Computed values

When SrCaNI [P-6m2, no. 187] is calculated with GLLB-SC (remark: doubtful), the directionally averaged hole effective mass (harmonic mean) is 6.388 m0.
We ran DFT-PBEsol on CuBiS2 [Pnma, no. 62] (-2.4% uniaxial strain along [001]) (remark: without LO-TO splitting) and found that its highest optical phonon frequency at Γ is 326 cm^-1.
We ran DFT-r2SCAN on AgTlTe [Pnma] (remark: without LO-TO splitting) and found that its highest optical phonon frequency at Γ is 127 cm^-1.
When Sc3Se2SF3 [R32, no. 155] is calculated with PET-MAD-S 1.6+D3(BJ) (machine-learned potential), the VRH shear modulus G is 45.34 GPa, the modulus of elasticity (Hill average) is 119.6 GPa, the C11 is 195.0 GPa, the C12 is 126.7 GPa, the C13 is 44.76 GPa and the C33 is 186.6 GPa.
We ran DFT-PBEsol on CaNi2PtAl2 [Cmmm, no. 65] and found that its electronic density of states near the Fermi level (within about 0.4 eV) is 0.411 states/eV per atom, its VRH shear modulus G is 75.38 GPa, its modulus of elasticity (Hill average) is 188.7 GPa, its highest zone-center phonon frequency of the computed cell is 390.6 cm^-1, its excess enthalpy over a mechanical mixture of P6/mmm CaNi3Al2 and P6/mmm CaPt3Al2 is -38.96 meV atom⁻¹ and its polycrystalline Poisson's ratio ν (Hill average) is 0.252.
We ran GFN1-xTB (tight binding) on Sn3Si5 [I-42m, no. 121] and found that its incompressibility is 74 GPa.
We ran DFT-r2SCAN on Mo3Ru [P4/mmm] and found that its density ρ is 10.59 g/cm^3, its average nearest-neighbor distance ⟨dNN⟩ is 2.694 Å, its cell length a is 3.126 Å, its lattice parameter c is 6.243 Å and its mean first-shell distance ⟨R⟩ for the Mo site is 2.840 Å.
When Ba3CaTe4 [P4/mmm, no. 123] is calculated with DFT-r2SCAN, the volume is 41.5 Å^3/atom.
When Ge3Si [Pmma, no. 51] is calculated with DFT-HSE06, the calculated bandgap is 0.90 eV.
When Al4TeSe2S [Pm] is calculated with HSE06+D3(BJ), the calculated Eg^dir is 1.601 eV, the directionally averaged hole effective mass (harmonic mean) is 0.430 m0, the VRH shear modulus G is 20.19 GPa, the modulus of elasticity (Hill average) is 50.59 GPa and the polycrystalline Poisson's ratio ν (Hill average) is 0.253.
When MgHg2S3 [Cmc2_1, no. 36] is calculated with DFT-PBEsol, the incompressibility is 59 GPa.
We ran DFT-r2SCAN on SnSi2Ge3 [Cm, no. 8] (+1% biaxial strain in the (001) plane) (remark: without LO-TO splitting) and found that its highest optical phonon frequency at Γ is 451 cm^-1.
We ran HISS on TlYTe2 [R3m, no. 160] and found that its volume is 35.1 Å^3/atom.
When Mg2TiO4 [C2/m] (on the lattice of Mg2HfO4) is calculated with DFT-r2SCAN (remark: without LO-TO splitting), the highest optical phonon frequency at Γ is 655 cm^-1. In experiments on unstrained Mg2TiO4 (alloy, Fd-3m), the highest zone-centre phonon is 728 cm⁻¹ (Raman spectroscopy).
When In5AlP6 [P-4m2] is calculated with TPSSh, the calculated Eg^dir is 1.611 eV.
When SrLaAg2Ga2 [P-3m1, no. 164] (+2.4% uniaxial strain along [11-20], other dimensions held) is calculated with WC, the calculated bandgap is 0.00 eV.
We ran DFT-r2SCAN on Sr2CaPbTe4 [P2/m] (remark: doubtful) and found that its effective mass of electrons is 0.40 m0.
We ran WC on ZrLiSi [P-6m2, no. 187] and found that its electronic density of states near the Fermi level (within about 0.2 eV) is 0.657 states/eV per atom and its mean Fermi velocity ⟨vF⟩ is 2.622 10⁵ m/s.
When Ta3NbMo3Pt [Pmmm, no. 47] is calculated with DFT-r2SCAN, the density ρ is 13.96 g/cm^3, the average nearest-neighbor distance ⟨dNN⟩ is 2.749 Å, the cell length a is 3.258 Å, the b lattice parameter is 4.541 Å, the lattice parameter c is 8.996 Å and the average distance from Nb to its 8 nearest neighbors is 2.812 Å.
When sodium hydrogen selenide [I4mm, no. 107] is calculated with vdW-DF2, the wavenumber of the lowest-lying optical phonon at the Brillouin zone centre (negative if imaginary) is 90.03 cm^-1.
When SiCO4 [P1, no. 1] is calculated with DFT-r2SCAN, the VRH shear modulus G is 41.65 GPa, the modulus of elasticity (Hill average) is 105.1 GPa, the highest zone-center phonon frequency of the computed cell is 1247 cm^-1, the excess enthalpy over a mechanical mixture of P1 SiO2 and P1 CO2 is 30.84 meV atom⁻¹, the polycrystalline Poisson's ratio ν (Hill average) is 0.262 and the longitudinal wave speed cL in a polycrystal is 7.277 km/s.
We ran BEEF-vdW on SrMg2Bi2 [P-3m1, no. 164] and found that its volume is 33.5 Å^3/atom.
When PbMnF6 [R-3, no. 148] is calculated with PBEsol+DMFT, the largest screened d-shell local moment in the paramagnetic phase is 2.971 Bohr magnetons and the largest instantaneous d-shell moment m_inst is 3.118 Bohr magnetons.
When YInGaAlSb4 [Pm] is calculated with r2SCAN+D3(BJ) (remark: without LO-TO splitting), the highest optical phonon frequency at Γ is 309 cm^-1.
When Ti6TaAlC4 [P-6m2, no. 187] is calculated with DFT (LDA), the electronic density of states near the Fermi level (within about 0.4 eV) is 0.486 states/eV per atom.
We ran DFT-PBEsol on CaAl2Se4 [I-4, no. 82] and found that its incompressibility is 29 GPa.
When Al7P4Sb3 [R3m, no. 160] is calculated with DFT-r2SCAN, the calculated bandgap is 0.52 eV.
When TaNbAsP [Pc, no. 7] (+0.5% biaxial strain in the (010) plane) is calculated with Hartree-Fock, the volume is 17.3 Å^3/atom.
We ran DFT-HSE06 on TiCuB [Cmcm, no. 63] (-2.25% biaxial strain in the (001) plane) and found that its electronic density of states near the Fermi level (within about 0.2 eV) is 0.266 states/eV per atom, its energy relative to the unstrained structure is 13.60 meV atom⁻¹ and its mean biaxial stress (tension positive) is -9.124 GPa.
We ran mBEEF on LaCoGe3 [I4mm, no. 107] and found that its electronic density of states near the Fermi level (within about 0.2 eV) is 0.352 states/eV per atom.
We ran DFT-PBEsol on W2TaMo3 [Cmm2, no. 35] and found that its incompressibility is 281 GPa.
We ran DFT-r2SCAN on Cd3Zn2S5 [R3m, no. 160] (remark: without LO-TO splitting) and found that its highest optical phonon frequency at Γ is 335 cm^-1.